Compound  Symmetry  System  experimental value  Theory  Remark  Result
Na4MgTe2Br2  I4/mmm  -  -  LDA  doubtful  static k value 15.6
disilicon dinitride oxide (Si2N2O)  Cmc21  Al replacing Si, on 1 of 12 sublattice sites  -  LDA  doubtful: it includes the strain energy of another functional's geometry  substitutional energy 1.71 eV
Laves phase KBi2  -  Ge replacing Bi, on 1 of 16 sublattice sites  -  LDA  doubtful: the k-mesh, or the interpolation on it, may be too coarse  average DOS within approximately ±0.4 eV of the Fermi level 0.264 states/eV per atom
2H-WS2  P63/mmc  sheet, 2 layers  bulk WS2 (P63/mmc): smallest direct gap 1.97 eV (spectroscopic ellipsometry)  PW91  -  calculated E_g (direct) 1.846 eV
Hf2Zr2CN3  P-3m1  neutral Zr vacancy, 32-atom supercell, referenced to the pure elements  -  SevenNet-l3i5 (machine-learned potential)  -  E_f 4.00 eV
Ga2AlAsSb2(11-20) surface  P3m1  4.2 Å thick film  -  r2SCAN  -  average nearest-neighbor distance 2.507 angstrom; slab thickness between the outermost nuclei 2.886 angstrom; smallest interatomic separation 2.394 angstrom
ordered AlSb0.5P0.5  P-4m2  -  -  PBE0@PBE  -  calculated bandgap 1.83 eV
γ-GaSe  R3m  neutral H interstitial, 28-atom cell, Ga-rich  -  PBEsol+D3(BJ)  doubtful: it includes the strain energy of another functional's geometry  E_f 1.33 eV
rock-salt lutetium bismuthide(001) surface  Fm-3m  9.3 Å thick film  -  LDA  doubtful  average DOS within approximately ±0.2 eV of the Fermi level 0.127 states/eV per atom
CaMnF4  I4/mcm  Ba replacing Ca, on 1 of 4 sublattice sites  -  revPBE  doubtful: it includes the strain energy of another functional's geometry  substitutional energy 0.27 eV
ordered Cd0.5Hg0.5Se0.5Te0.5(11-20) surface  R3m  4.5 Å thick film  -  PBEsol  -  calculated bandgap 1.48 eV
MoSeTe  Cm  -  -  LDA  -  hole effective mass (harmonic mean over directions) 1.635 m₀